{"compound": "Cs8TaNbAs2S6", "space_group": "P1, No. 1", "method": "HSE06+D3", "formation energy [eV/atom]": -1.19}
{"compound": "Ca4Ag4BAs3S12", "space_group": "R3, No. 146", "method": "r2SCAN", "shear modulus [GPa]": 10, "Young's modulus [GPa]": 27}
{"compound": "NaTaW3O12", "space_group": "C2", "method": "HSE06", "density [g/cm³]": 6.47, "energy above competing phases [meV/atom]": 19}
{"compound": "Ba5Hf4TaN10", "space_group": "P4/n, No. 85", "method": "r2SCAN", "bulk modulus [GPa]": 114}
{"compound": "TiVGe", "space_group": "P4/nmm, No. 129", "method": "HSE06", "theoretical band gap [eV]": 0.00}
{"compound": "VCoGa2", "space_group": "Fm-3m, No. 225", "method": "r2SCAN+rVV10", "formation energy [eV/atom]": -0.19}
{"compound": "NaBiS2", "space_group": "I41/amd, No. 141", "method": "r2SCAN+rVV10", "theoretical least direct gap [eV]": 1.10, "expt.": "NaBiS2 (alloy, Fm-3m): band gap = 1.4 eV (nanostructure, optical absorption)"}
{"compound": "KSbO3-type Bi3Ru3O11", "method": "r2SCAN", "remark": "the magnetic order is undecided", "magnetic moment [μB/atom]": 0.04}
{"compound": "Y8O10(O2)F2", "space_group": "Cm, No. 8", "method": "r2SCAN", "bulk modulus [GPa]": 150}
{"compound": "Ba2Pt", "space_group": "Pnma, No. 62", "method": "r2SCAN+rVV10", "theoretical band gap [eV]": 0.00}
{"compound": "K2MgSn(1 0 -2) surface", "space_group": "P21/m, No. 11", "method": "r2SCAN", "surface energy [J/m2]": 0.27}
{"compound": "BaSnF4", "space_group": "P4/nmm, No. 129", "method": "HSE06", "theoretical band gap [eV]": 4.42}
{"compound": "BiCu6Mg4SbO12", "space_group": "P-31m, No. 162", "method": "r2SCAN+rVV10", "magnetic moment [μB/atom]": 0.00}
{"compound": "W9Si", "space_group": "P4/nmm, No. 129", "system": "without spin polarization", "method": "r2SCAN", "density [g/cm³]": 17.99, "cohesive energy [eV/atom]": 7.68, "states at Fermi level [per eV per atom]": 0.347}
{"compound": "Na6Hf6Ta15N28", "space_group": "P-3", "method": "r2SCAN", "shear modulus [GPa]": 109, "Young's modulus [GPa]": 272}
{"compound": "NdNiGe3", "space_group": "I4mm", "system": "(110) surface, no spin", "method": "r2SCAN", "work function [eV]": 4.09}
{"compound": "Nb6V2O7", "space_group": "Fm-3m", "method": "r2SCAN", "formation energy [eV/atom]": -1.71}
{"compound": "Sc6Al4N3", "space_group": "Cmcm, No. 63", "system": "neutral Al-site vacancy (V(Al)), Al-rich", "method": "r2SCAN", "formation energy [eV]": 0.43}
{"compound": "Na22Sb7S31", "space_group": "P1", "method": "r2SCAN", "remark": "the magnetic order is undecided", "magnetic moment [μB/atom]": 0.02}
{"compound": "Pt5Al2Ge", "space_group": "Pbam, No. 55", "method": "r2SCAN", "magnetic moment [μB/atom]": 0.00}
{"compound": "Sn2SeI2", "space_group": "R-3m", "method": "HSE06", "theoretical band gap [eV]": 1.11}
{"compound": "Mo2SeS3", "space_group": "P3m1, No. 156", "method": "vdW-DF3-opt2", "formation energy [eV/atom]": -0.89}
{"compound": "Li3Ga4AsTe6", "space_group": "R3", "method": "DD-r2SCANH with spin-orbit coupling", "theoretical band gap [eV]": 1.79}
{"compound": "NbSiAs", "space_group": "P4/nmm, No. 129", "method": "PBEsol", "bulk modulus [GPa]": 167}